Simulation summary

[HSE06] LiNdTeS (R-3m) (remark: 4f levels left out): calculated band gap = 1.62 eV
[r²SCANh] Cu2BaSe2 (#139): calculated band gap = 1.23 eV; vs experimental value: Cu2BaSe2 (Pnma): band gap = 1.63 eV (diffuse reflectance)
[PBE] AlLi3 (#225): calculated band gap = 0.00 eV
[r2SCAN] Ta2BaCsS6 (#174): calculated band gap = 0.08 eV